First-principles data

Crystal & Space group & System & Functional & Remark & Result & experiment \\
\hline
Pt$_{4}$HfS$_{4}$Se$_{6}$ & No. 12 & - & r2SCAN+D3(BJ) & - & unit-cell edge length a 21.68 Å; lattice parameter b 3.658 Å; lattice parameter c 8.411 Å; crystal density 8.134 g/cm3; average nearest-neighbor distance 2.476 Å; interaxial angle β in the conventional cell 107.2 degrees & - \\
Ni$_{6}$RhFe & No. 187 & - & r²SCAN & - & unit-cell edge length a 5.033 Å; lattice parameter c 4.087 Å & - \\
CoIr$_{3}$ & No. 187 & $\mathrm{Fe_{Ir}}$ (next to 12 Ir), 1 in 27 & r²SCAN & - & unit-cell edge length a 2.698 Å; lattice parameter c 8.568 Å; ⟨d⟩ from the doped site to its 12 NNs 2.696 Å; relative change in mean atomic volume -0.378 % & - \\
Ni$_{2}$Ti$_{2}$GeSi & No. 160 & $\mathrm{Pt_{Ni}}$ (next to 1 Ge, 3 Si and 4 Ti), 1 in 8 & r²SCAN & - & unit-cell edge length a 3.976 Å; lattice parameter c 19.50 Å; ⟨d⟩ from the doped site to its 8 NNs 2.509 Å; relative change in mean atomic volume 2.440 % & - \\
pyrite-type palladium pernitride & - & $\mathrm{Y_{Pd}}$, 25% Y & r²SCAN & doubtful & unit-cell edge length a 5.105 Å; ⟨d⟩ from the doped site to its 6 NNs 2.356 Å; relative change in mean atomic volume 4.233 % & - \\
Al$_{2}$La$_{6}$NO & No. 225 & $\mathrm{Pb_{Al}}$, 1 in 8 & r²SCAN & - & unit-cell edge length a 10.14 Å; ⟨d⟩ from the doped site to its 12 NNs 3.619 Å; relative change in mean atomic volume 0.262 % & - \\
AlGa$_{4}$Au$_{3}$Y$_{2}$ & No. 21 & $\mathrm{Hf_{Y}}$, 1 in 6 & r²SCAN & - & unit-cell edge length a 5.726 Å; lattice parameter b 5.758 Å; lattice parameter c 11.47 Å; ⟨d⟩ from the doped site to its 16 NNs 3.316 Å; relative change in mean atomic volume -1.600 % & - \\
MgCaAsO$_{4}$F & No. 15 & $\mathrm{Sb_{As}}$, 1 in 4 & HSE06 & - & unit-cell edge length a 6.788 Å; lattice parameter b 9.016 Å; lattice parameter c 7.192 Å; ⟨d⟩ from the doped site to its 4 NNs 1.861 Å; relative change in mean atomic volume 2.369 % & - \\
Ni$_{2}$CoV$_{3}$Si$_{3}$ & No. 156 & $\mathrm{Ga_{Si}}$ (site 2 of 3), 1 in 12 & r²SCAN & doubtful & unit-cell edge length a 3.767 Å; lattice parameter c 9.959 Å; ⟨d⟩ from the doped site to its 10 NNs 2.597 Å; relative change in mean atomic volume 1.644 % & - \\
HfGeO$_{4}$ (hafnium germanate) & No. 15 & - & r²SCAN & - & unit-cell edge length a 6.855 Å; lattice parameter b 10.48 Å; lattice parameter c 4.847 Å & - \\
Zn$_{8}$Hf & No. 139 & - & r²SCAN & - & unit-cell edge length a 8.290 Å; lattice parameter c 3.918 Å & - \\
SnPbSTe & No. 11 & - & HSE06 & - & unit-cell edge length a 7.559 Å; lattice parameter b 4.360 Å; lattice parameter c 7.670 Å; crystal density 6.788 g/cm3; average nearest-neighbor distance 2.899 Å; interaxial angle β in the conventional cell 110.0 degrees & - \\
La4AgGa & P4/mcc & Ca substituting for La, 1 in 16 & r²SCAN & - & unit-cell edge length a 7.860 Å; lattice parameter c 5.901 Å; ⟨d⟩ from the doped site to its 11 NNs 3.624 Å; relative change in mean atomic volume 1.457 % & - \\
Te & P3121 & - & r²SCAN & - & unit-cell edge length a 4.603 Å; lattice parameter c 5.913 Å; crystal density 5.859 g/cm3; average nearest-neighbor distance 2.834 Å; closest atom–atom distance 2.834 Å & a = 4.45, c = 5.93 Å (α), density = 6.25 g/cm³ (hexagonal-rhombohedral) \\
Al$_{4}$La$_{3}$Ge$_{2}$ & No. 12 & $\mathrm{Zn_{Ge}}$, 1 in 6 & r²SCAN & - & unit-cell edge length a 11.71 Å; lattice parameter b 4.346 Å; lattice parameter c 8.770 Å; ⟨d⟩ from the doped site to its 3 NNs 2.464 Å; relative change in mean atomic volume 0.743 % & - \\
NiO (nickel oxide) & No. 166 & vanadium at the Ni position, 1 in 26 & PBEsol & - & unit-cell edge length a 2.925 Å; lattice parameter c 7.118 Å; ⟨d⟩ from the doped site to its 6 NNs 2.030 Å; relative change in mean atomic volume 0.572 % & - \\
TiCl$_{3}$ (titanium trichloride) & No. 15 & - & r2SCAN+D3(BJ) & - & unit-cell edge length a 5.948 Å; lattice parameter b 10.38 Å; lattice parameter c 11.76 Å & a = 6.064, b = 10.57, c = 11.71 Å (X-ray diffraction, on the paper's own axes) \\
NiSeS$_{5}$F$_{2}$ & No. 1 & - & rev-vdW-DF2 & doubtful & unit-cell edge length a 4.058 Å & - \\
Zn$_{3}$PdPt$_{2}$Zr$_{3}$ & No. 157 & - & r²SCAN & - & unit-cell edge length a 7.178 Å; lattice parameter c 3.496 Å & - \\
A-type yttrium oxide & - & $\mathrm{Na_{Y}}$, 1 in 18 & PBEsol & - & unit-cell edge length a 3.649 Å; lattice parameter c 5.791 Å; ⟨d⟩ from the doped site to its 7 NNs 2.555 Å; relative change in mean atomic volume 0.807 % & - \\
In$_{2}$Ti$_{5}$N$_{3}$ & No. 166 & $\mathrm{Bi_{In}}$, 1 in 8 & r²SCAN & - & unit-cell edge length a 3.067 Å; lattice parameter c 49.29 Å; ⟨d⟩ from the doped site to its 12 NNs 3.022 Å; relative change in mean atomic volume 0.456 % & - \\
Mn4C & Pm-3m & - & r²SCAN & - & unit-cell edge length a 3.937 Å & a = 3.873 Å (X-ray powder diffraction) \\
Ni$_{12}$U$_{2}$P$_{7}$ & No. 174 & $\mathrm{Hf_{U}}$ (18-fold site), 1 in 4 & PBEsol & - & unit-cell edge length a 8.935 Å; lattice parameter c 3.614 Å; ⟨d⟩ from the doped site to its 18 NNs 2.936 Å; relative change in mean atomic volume -1.026 % & - \\
Co$_{5}$V$_{4}$Sb$_{5}$ & No. 82 & $\mathrm{Mo_{V}}$, 1 in 8 & r²SCAN & - & unit-cell edge length a 9.045 Å; lattice parameter c 5.759 Å; ⟨d⟩ from the doped site to its 4 NNs 2.436 Å; relative change in mean atomic volume 0.639 % & - \\